- Ni3Sn2Bi2 (C2/m), (110) surface, 11.6 Å film: r2SCAN E_vac − E_F 4.38 eV
- ZrP2 (Pnma), neutral Zr-on-P antisite (6-fold site), 24-atom cell: PBEsol largest atomic shift in the host crystal 0.210 angstrom
- cubic Cu4OSe (110) surface (No. 215), 9.9 Å thick film: PBEsol+D3 E_vac − E_F 4.91 eV
- TiNbO4 (Pnc2), (010) surface, 4.7 Å film: PBEsol surface energy γ 1.34 J m⁻²
- w-BN (P63mc), (10-10) surface, 19.9 Å film: PBE valence band maximum below the vacuum level 6.41 eV
- orthorhombic BaZrGe2 (100) surface (No. 31), 3.9 Å thick film: PBE valence band maximum below the vacuum level 2.71 eV
- monoclinic In2GaAl3Sb6 (No. 5): PET-OMat-S+D3(BJ) (machine-learned potential) speed of sound (longitudinal, polycrystalline) 4.000 km s⁻¹, isotropic aggregate V_S 2.201 km s⁻¹, Θ_D (elastic) 232.7 K
- trigonal ZrTa2C3 (No. 164): PBEsol atomic volume 11.5 Å³ per atom
- tetragonal ThCr2Si2 (No. 139), neutral interstitial H atom (H(i)), 25-atom host supercell: PBEsol largest atomic shift in the host crystal 0.194 angstrom
- tetragonal WMoO6 (No. 129): PBEsol cell length a 5.287 angstrom, cell length c 7.977 angstrom
- orthorhombic InI (No. 63), sheet, 1-layer-thick film: r2SCAN valence band maximum below the vacuum level 5.07 eV
- PtNi3, (111) film, ~8 Å thick, outermost Pt replaced by Fe: PBEsol E_vac − E_F 4.80 eV
- B2 NiMn (110) surface (No. 221), 8.3 Å thick film: PBE E_vac − E_F 4.55 eV
- rhombohedral AuCrS2 (No. 166), neutral S vacancy (VS), 32-atom host supercell: PBEsol net spin magnetic moment per cell 0.000 Bohr magnetons, largest on-site spin moment 2.576 Bohr magnetons
- RuIrNiSi6 (Imm2), (100) surface, 3.9 Å film: PBE E_vac − E_F 4.76 eV
- monoclinic In4GaAs5 (No. 8): PBEsol+D3(BJ) calculated E_gap 0.00 eV; vs experimental value: In0.8Ga0.2As (alloy, zinc blende, F-43m): band gap = 0.52 eV (film, 300 K, photoluminescence)
- rhombohedral Hf3TiC4 (No. 166): LDA atomic volume 11.4 Å³ per atom
- tetragonal TaNbTe8 (No. 89): r2SCAN atomic volume 30.0 Å³ per atom
- epsilon-Ti2N (P42/mnm), (001) surface, 7.6 Å film: r2SCAN (remark: doubtful: it includes the strain energy of another functional's geometry) surface energy γ 2.90 J m⁻²
- anti-CdCl2-type Cs2O (11-20) surface, 6.2 Å thick film: HSE06@PBE calculated smallest valence-to-conduction band gap at the same k-point 2.071 eV; vs experimental value: bulk Cs2O (R-3m): smallest direct gap = 2.2 eV (powder, 4.2 K, optical absorption)
- orthorhombic Nb6SiC2N3 (No. 38): PET-MAD-S 1.6 (machine-learned potential) G_VRH 126.6 GPa, VRH Young's modulus 323.2 GPa, highest zone-center phonon frequency of the computed cell 641.1 1/cm, Poisson's ratio from the Hill-averaged bulk and shear moduli 0.276, speed of sound (longitudinal, polycrystalline) 7.419 km s⁻¹, isotropic aggregate V_S 4.124 km s⁻¹
- NiAl, (11-20) film, around 8 Å thick, {110} surface in the parent cubic setting, substitutional Sn on the outermost Al sites: PBEsol DOS within ~0.2 eV of E_F 0.733 states/eV per atom
- orthorhombic MoReS2Te2 (110) surface (No. 44), 15.3 Å thick film: PBE E_vac − E_F 4.63 eV
- cubic CaH2 (110) surface (No. 225), 17.1 Å thick film: HSE06 valence band maximum below the vacuum level 3.25 eV